{"formula": "PbGe9", "sg": "I-4m2", "xc": "GFN1-xTB (tight binding)", "density of states within about 0.2 eV of the Fermi energy [states/eV per atom]": 0.080}
{"formula": "TiPtS2Se2", "sg": "C2/m", "xc": "rVV10", "enthalpy of formation [eV/atom]": -0.74}
{"formula": "Rb2NaInF6", "sg": "I4/m", "case": "(110) plane strained biaxially by +2.4%", "xc": "HISS+SOC", "calculated energy gap [eV]": 8.76}
{"formula": "Zn2VO4", "sg": "C2/m", "xc": "PBEsol", "incompressibility [GPa]": 97}
{"formula": "CsZnInBr5Cl", "sg": "P1", "xc": "PBEsol", "low-frequency dielectric constant": 8.0}
{"formula": "Zr2BiSb", "sg": "R3m", "case": "-0.75% [0001] uniaxial strain", "xc": "PET-MAD-S 1.6 (machine-learned potential)", "remark": "without LO-TO splitting", "maximum zone-center phonon frequency (no LO-TO splitting) [cm-1]": 207}
{"formula": "Pb3Hg2Se3Te2", "sg": "Cm", "xc": "PBEsol", "lowest q = 0 optical phonon frequency ν_opt (minus sign if imaginary) [cm-1]": 15.69}
{"formula": "Pb2GeSi2", "sg": "R-3m", "xc": "PBEsol", "volume per atom [Å³/atom]": 26.8}
{"formula": "Hf2Al", "sg": "I4/mcm", "xc": "r2SCAN", "remark": "without LO-TO splitting", "maximum zone-center phonon frequency (no LO-TO splitting) [cm-1]": 416}
{"formula": "tetragonal barium metatitanate", "sg": "P4mm", "case": "(110) plane strained biaxially by -0.8%", "lab value": "BaTiO3 (P4mm): band gap 3.3 eV (n-type)", "xc": "HISS+SOC", "calculated energy gap [eV]": 4.03}
{"formula": "AgCd2AlSe4", "sg": "I-42m", "xc": "PBEsol", "θ_D^el [K]": 200.0}
{"formula": "ordered GaP0.4As0.6", "sg": "I-4m2", "lab value": "GaP0.4As0.6 (alloy, F-43m): band gap 1.91 eV (300 K)", "xc": "PBE0", "calculated energy gap [eV]": 2.40}
{"formula": "Ag2ZnGeS4", "sg": "Pc", "xc": "PET-OMat-S (machine-learned potential)", "maximum zone-centre phonon frequency ω_max of the modelled cell [cm-1]": 361.6}
{"formula": "Ag2ZnSnS4", "sg": "Pc", "xc": "r2SCAN+D3(BJ)-ATM", "effective mass of electrons [m_e]": 0.16}
{"formula": "TiSi3C4", "sg": "Amm2", "case": "+2.25% [010] uniaxial strain", "xc": "r2SCAN", "volume per atom [Å³/atom]": 11.1}
{"formula": "LiLa2CuO2S2", "sg": "P-4m2", "case": "(100) plane strained biaxially by +1.6%", "xc": "PBEsol+D3", "volume per atom [Å³/atom]": 16.5}
{"formula": "CdHg3S4", "sg": "R3m", "case": "at 0.5 GPa", "xc": "PBEsol", "lowest q = 0 optical phonon frequency ν_opt (minus sign if imaginary) [cm-1]": 21.19}
{"formula": "hcp elemental lead", "case": "hcp (A3) input geometry", "xc": "HSE06", "remark": "doubtful: it includes the strain energy of another functional's geometry", "total energy with respect to the face-centered cubic phase [meV/atom]": 22.19}
{"formula": "CuAu-I-type PtMn", "case": "+1.6% strain along the [001] axis, no transverse cell relaxation", "lab value": "unstrained PtMn (P4/mmm): ordered moment 4.3 μB (powder, for Mn, 295 K, neutron diffraction)", "xc": "MVS", "remark": "doubtful: the run may have ended in a false, metastable or unconverged electronic or spin state", "density of states within about 0.4 eV of the Fermi energy [states/eV per atom]": 0.343, "highest spin moment of any atom [μ_B]": 4.122}
{"formula": "Ru2CuAl3", "sg": "Cmmm", "xc": "r2SCAN", "density of states within about 0.2 eV of the Fermi energy [states/eV per atom]": 0.301}
{"formula": "ZrVSn", "sg": "I4/mmm", "xc": "HSE03", "density of states within about 0.4 eV of the Fermi energy [states/eV per atom]": 0.518}
{"formula": "Hf2RuPd", "sg": "Fm-3m", "xc": "HSE06", "lowest q = 0 optical phonon frequency ν_opt (minus sign if imaginary) [cm-1]": 107.4}
{"formula": "MgCdSi2P4", "sg": "I-4", "xc": "LDA", "v_L (polycrystal) [km s⁻¹]": 6.465, "transverse sound velocity v_t of the polycrystalline aggregate [km s⁻¹]": 3.442, "θ_D^el [K]": 419.4}
{"formula": "NbNi3", "sg": "Fmmm", "xc": "LDA", "density of states within about 0.4 eV of the Fermi energy [states/eV per atom]": 0.500}